Na2PtS2 (space group Immm), (010) surface, 6.6 Å film / PBEsol / ionization potential: 4.56 eV
CoBaSO (space group P2₁/m, no. 11), substitutional Cl impurity at the S site (Cl_S), 1 in 8 / r2SCAN / net spin magnetic moment per cell: 1 μB / largest on-site spin moment: 2.276 μB
AlNbC (space group P4/nmm, no. 129) / PET-OMAD-S (machine-learned potential) / lowest zone-centre optic mode frequency (negative when imaginary): 167.1 cm-1
AlTi₂N (space group P6₃/mmc, no. 194), substitutional Nb impurity at the Ti site (Nb_Ti), 1 in 16 / r2SCAN / D(E) averaged from about 0.4 eV below to about 0.4 eV above E_F: 0.414 states/eV per atom
L12 Co₃Ta (space group Pm-3m, no. 221), substitutional Cu impurity at the Ta site (Cu_Ta), 1 in 8 / PBEsol / D(E) averaged from about 0.4 eV below to about 0.4 eV above E_F: 1.152 states/eV per atom / spin polarization around the Fermi energy: -35.64 % / net spin magnetic moment per cell: 15.45 μB / largest on-site spin moment: 0.911 μB
CrCo3 (space group P63/mmc) / PBEsol+DMFT / largest persistent d-electron local moment in the paramagnet: 0.261 μB / instantaneous d-shell moment (maximum over sites): 2.056 μB / QP mass enhancement: 1.543
AlInLa(11-20) surface (space group P-6m2, no. 187), 9.5 Å film / AM05 / D(E) averaged from about 0.2 eV below to about 0.2 eV above E_F: 0.827 states/eV per atom
NiCo₈Fe₂Mn (space group Cmm2, no. 35) / MEAM (force field) (remark: without LO-TO splitting) / ω_max(Γ): 285 cm-1
MnP-type iron arsenide(001) surface (space group Pnma, no. 62), 5.9 Å film / HSEsol (remark: not the ground state) / calculated bandgap energy: 0.00 eV [measured: bulk FeAs (Pnma): band gap 0 eV (metallic, no gap)]
Cu₂LaMg₆ (space group P4/mmm, no. 123) / PBEsol / D(E) averaged from about 0.4 eV below to about 0.4 eV above E_F: 0.568 states/eV per atom
PtCo₃Nb₄Ge₄ (space group Pm, no. 6) / SevenNet-l3i5 (machine-learned potential) / aggregate shear-wave velocity V_S: 2.599 km/s / Debye temperature derived from elastic moduli: 354.3 K
LaKSSe (space group R3m, no. 160) / r²SCAN+SOC / calculated bandgap energy: 2.67 eV
Al₄Rh₃Ru (space group Pmmm, no. 47), neutral Ru on the Rh site (Ru_Rh) (site 1 of 2), 32-atom cell, from the pure elements / LDA (remark: doubtful: it includes the strain energy of another functional's geometry) / formation energy: 0.80 eV
VW2CN2 (space group P-6m2), (11-20) surface, 8.5 Å film / v2-sregTM / calculated bandgap energy: 0.00 eV
In2Si2O7 (space group Fd-3m), Fe substituting for In, 1 in 8 / r2SCAN / net spin magnetic moment per cell: 5 μB / largest on-site spin moment: 3.973 μB
VNi3 (space group P63/mmc), (10-10) surface, 8.5 Å film / MEAM (force field) / surface energy per unit area: 1.94 J m-2
scandium(III) sulfide (space group P-3m1, no. 164) / r²SCAN+D3(BJ) / formation energy: -2.20 eV atom⁻¹ [measured: Sc2S3 (Fddd): formation enthalpy -1171.5 kJ/mol, or -2.4284 eV/atom (298 K)]
Al₂GaIn₄N₇ (space group Cm, no. 8), substitutional Hg impurity at the In site (Hg_In) (site 1 of 4), 1 in 8 / PBEsol (remark: doubtful) / net spin magnetic moment per cell: 0.278 μB / largest on-site spin moment: 0.069 μB
FeSb2 (space group Pnnm), (001) surface, 4.7 Å film / PBEsol / mean nearest-neighbour (NN) spacing: 2.412 Å / film thickness (nucleus to nucleus): 3.007 Å / shortest interatomic contact: 2.248 Å
ZrTiN2 (space group I41/amd), (001) surface, 4.4 Å film / HSE06 / D(E) averaged from about 0.2 eV below to about 0.2 eV above E_F: 0.440 states/eV per atom
Ga₂Ti₆O (space group Fm-3m, no. 225) / HSE06 / calculated smallest valence-to-conduction band gap at the same k-point: 0.453 eV
AlGa₂ (space group P4/mmm, no. 123) / PBEsol+D3(BJ) / D(E) averaged from about 0.4 eV below to about 0.4 eV above E_F: 0.392 states/eV per atom
GaNiTa(100) surface (space group I4mm, no. 107), 11.4 Å film / r2SCAN / surface energy per unit area: 2.57 J m-2
SnPt₃Sr₂ (space group R-3m, no. 166), substitutional La impurity at the Sr site (La_Sr), 1 in 8 / MS2 / D(E) averaged from about 0.4 eV below to about 0.4 eV above E_F: 0.468 states/eV per atom